DFT results

PBEsol run on VNb₄ [No. 166] finished: room-temperature resistivity = 29.9 μΩ-cm
r²SCAN run on ScPdZn [No. 63] finished: room-temperature resistivity = 17.6 μΩ-cm
r²SCAN run on full-Heusler LuPd₂Sn finished: room-temperature resistivity = 43.6 μΩ-cm [lab value: resistivity = 64.4 μΩ cm (polycrystal, 300 K, ac van der Pauw four-probe)]
r²SCAN run on ScRhAgAu [No. 47] finished: room-temperature resistivity = 8.9 μΩ-cm
r²SCAN run on MgY₄Ga₃ [No. 123] finished: room-temperature resistivity = 36.0 μΩ-cm
r²SCAN run on TiMoAu [No. 129] finished: room-temperature resistivity = 15.3 μΩ-cm
PBEsol run on Hf₂AgIn [No. 123] finished: room-temperature resistivity = 23.6 μΩ-cm
PBEsol run on HfGe [No. 194], started as wurtzite (remark: doubtful) finished: room-temperature resistivity = 27.1 μΩ-cm [lab value: HfGe (Pnma): resistivity = 160 μΩ cm (polycrystal, 293 K, four-probe)]
r²SCAN run on ScS [P-6m2] (remark: doubtful) finished: room-temperature resistivity = 83.0 μΩ-cm [lab value: ScS (Fm-3m): resistivity = 20 μΩ cm (300 K)]
PBEsol run on MgAgInSn [No. 156] finished: room-temperature resistivity = 19.9 μΩ-cm
PBEsol run on Y₂S [No. 186], on the lattice of Sc2S finished: room-temperature resistivity = 50.5 μΩ-cm
PBEsol run on ZrIn₂Al [No. 139], on the lattice of ZrIn2Ga finished: room-temperature resistivity = 10.9 μΩ-cm
PBEsol run on AuGeP₂ [No. 122] finished: room-temperature resistivity = 49.3 μΩ-cm
PBEsol run on ScZrZn₄Ga₂ [No. 187] finished: room-temperature resistivity = 78.8 μΩ-cm
PBEsol run on LuPd2Ge2 [I4/mmm] finished: room-temperature resistivity = 25.7 μΩ-cm
r²SCAN run on TiAgZnIn [P4mm] finished: room-temperature resistivity = 21.6 μΩ-cm
r²SCAN run on BaLaPd₂Sb₂ [No. 164] finished: room-temperature resistivity = 26.1 μΩ-cm
r²SCAN run on VMoP₂ [No. 26] finished: room-temperature resistivity = 72.0 μΩ-cm
PBEsol run on B31 nickel monosilicide, -2% uniaxial strain along [001] finished: room-temperature resistivity = 8.3 μΩ-cm [lab value: unstrained NiSi (Pnma): resistivity = 14 μΩ cm]
r²SCAN run on MoVRuC [No. 164] finished: room-temperature resistivity = 41.8 μΩ-cm
PBEsol run on HfNi₄Au [No. 216] finished: room-temperature resistivity = 12.9 μΩ-cm
r²SCAN run on Nb₂WSi₆ [No. 21], on the lattice of V2WSi6 finished: room-temperature resistivity = 30.9 μΩ-cm
r²SCAN run on TaNi₂Ga [No. 123], on the lattice of VNi2Ga finished: room-temperature resistivity = 10.4 μΩ-cm
PBEsol run on TiTaZnC [No. 160] finished: room-temperature resistivity = 41.9 μΩ-cm
r²SCAN run on CdV4GaC2 [P-6m2] finished: room-temperature resistivity = 43.8 μΩ-cm
PBEsol run on YCo₂B₂ [No. 139] finished: room-temperature resistivity = 11.4 μΩ-cm
PBEsol run on HfZr₂O [No. 65], on the lattice of HfTi2O finished: room-temperature resistivity = 12.4 μΩ-cm
r²SCAN run on Ti4SnC2Se [P-6m2], on the lattice of Zr4SnC2Se finished: room-temperature resistivity = 65.9 μΩ-cm
r²SCAN run on Ga₂NAs [No. 156] finished: room-temperature resistivity = 44.5 μΩ-cm
r²SCAN run on Sc₂AsSe [No. 123] finished: room-temperature resistivity = 20.6 μΩ-cm
r²SCAN run on Sc₃TaO [No. 221] finished: room-temperature resistivity = 86.5 μΩ-cm
PBEsol run on HfRe [No. 221] finished: room-temperature resistivity = 4.8 μΩ-cm